When SrBeGe (P6₃/mmc, no. 194) is calculated with DFT-r2SCAN, the net magnetization is 0.00 μ_B/atom.
When BS (P3̄m1, no. 164) is calculated with DFT-HSE06, the calculated electronic band gap is 3.68 eV. In the lab, BS (rhombohedral layered r-BS, R-3m) shows a band gap of 3.1 eV (powder, 300 K, UV-visible absorption spectroscopy).
When Ba2La3As4 (P-3m1) is calculated with DFT-r2SCAN, the net magnetization is 0.00 μ_B/atom.
We ran r2SCAN+U+rVV10 on KMnO₂ (C2/m, no. 12) and found that its ΔEf is -1.96 eV atom⁻¹.
When SbAs (R3m, no. 160) is calculated with r2SCAN+rVV10, the atomic volume is 25.9 A^3/atom. When SbAs (R-3m) is measured, the volume is 25.35 Å³/atom (diffraction).
When Sr3W2O8F2 (P-1) is calculated with DFT-r2SCAN, the ΔEf is -3.11 eV atom⁻¹.
We ran DFT-PBE on Li₈Ga₃ (R3̄m, no. 166) and found that its net magnetization is 0.00 μ_B/atom.
We ran r2SCAN+rVV10 on ThHfBr2Cl6 (C2) and found that its net magnetization is 0.00 μ_B/atom.
We ran HSEsol on BaLaCuTe3 (Cmcm) and found that its calculated lowest direct bandgap is 1.56 eV, its ρ_calc is 6.14 g/cm^3 and its signed distance to the hull of all other phases (positive above) is -12 meV atom⁻¹.
We ran DFT-HSE06 on Ge4P3H7 (R3) and found that its calculated lowest direct bandgap is 4.13 eV.
We ran DFT-r2SCAN on Tl₂TeCl₆ (Fm3̄m, no. 225) and found that its calculated electronic band gap is 2.69 eV.
We ran r2SCAN+rVV10 on CsH (Cmcm) and found that its atomic volume is 28.2 A^3/atom. Measurements on CsH (Fm-3m) find a volume of 32.40 Å³/atom (diffraction).
We ran DD-r2SCANH with spin-orbit coupling on Pt2HfO6 (P-31m) and found that its calculated electronic band gap is 3.20 eV.
When SbICl2 (P21/m) is calculated with rev-vdW-DF2, the calculated electronic band gap is 2.43 eV.
When YbBi₂O₄I (P4/mmm, no. 123) is calculated with DFT-r2SCAN, the atomic volume is 18.2 A^3/atom. As measured, it has a volume of 17.92 Å³/atom (diffraction).
We ran DFT-PBE on Na2MnS2 (Ibam) and found that its net magnetization is 0.00 μ_B/atom.
We ran DFT-PBE on Ce₃Ga₂ (P4₂/mnm, no. 136) and found that its net magnetization is 0.47 μ_B/atom.
When BaZnGe₂Se₆ (P1, no. 1) is calculated with r2SCAN+rVV10, the ΔEf is -0.87 eV atom⁻¹.
We ran PBEsol+DMFT at 600 K with J = 0.41 eV and a fixed double counting, paramagnetic on Zr2FeCoSb2 (P-4m2) (j: 0.41, double counting: fixed, kelvin: 600) and found that its energy gap from paramagnetic DMFT is 0.0 eV, its m*/m_band (DMFT) is 1.5, its DMFT electronic specific heat coefficient per formula unit is 21.3 mJ/(mol K²), its largest long-time local moment (z component, paramagnetic DMFT) is 0.6 Bohr magnetons and its largest single-axis instantaneous local moment from dynamical mean-field theory is 1.65 Bohr magnetons.
When Ca₂EuN₂ (P3̄m1, no. 164) is calculated with DFT-r2SCAN (remark: the magnetic order is undecided), the maximum on-site magnetic moment is 6.75 Bohr magnetons, the volume magnetization μ0M is 0.91 T, the absolute DOS spin polarization at EF is 100 % and the E(lowest non-FM order) − E(FM) is 3 meV per magnetic atom.
When NaCaLuF₆ (P3, no. 143) is calculated with PBE0, the ΔEf is -3.90 eV atom⁻¹.
We ran DFT-r2SCAN on Na₂ZnGe (P6₃/mmc, no. 194) and found that its net magnetization is 0.00 μ_B/atom.
We ran DFT-r2SCAN on Si(SeO₃)₂ (P2₁, no. 4) and found that its ΔEf is -1.40 eV atom⁻¹.
We ran r2SCAN+rVV10 on Bi2Ta3Te5 (I-43m) and found that its first-stage gravimetric tellurium release capacity is 4.0 %.
When UPdAs (P6₃/mmc, no. 194) is calculated with DFT-r2SCAN, the ρ_calc is 10.95 g/cm^3, the cohesive energy is 5.04 eV atom⁻¹ and the total density of states (TDOS) at EF is 0.217 per eV per atom.
We ran r2SCAN+U+rVV10 on WTc₃N₃Cl₉ (Cm, no. 8) and found that its ΔEf is -0.69 eV atom⁻¹.
When Hf₃Ru₃Ge₂Sb (P6̄2m, no. 189) is calculated with DFT-r2SCAN, the calculated electronic band gap is 0.00 eV.
We ran r2SCAN+U on MnV₂O₇ (P2₁/c, no. 14) (element: Li) and found that its average voltage V_ave on Li uptake is 3.51 V and its specific capacity Q at full Li insertion is 190 mAh/g.
When CuGaTe2 (Pna21) is calculated with DFT-r2SCAN, the atomic volume is 27.3 A^3/atom.
When LiBaYSe₃ (Cmcm, no. 63) is calculated with r2SCAN+rVV10, the ΔEf is -2.13 eV atom⁻¹.
We ran DFT-r2SCAN on GdNbPt6 (Fm-3m) and found that its ΔEf is -0.82 eV atom⁻¹.
When Th₂P₂Te (P3̄m1, no. 164) is calculated with r2SCAN+rVV10, the ΔEf is -1.44 eV atom⁻¹.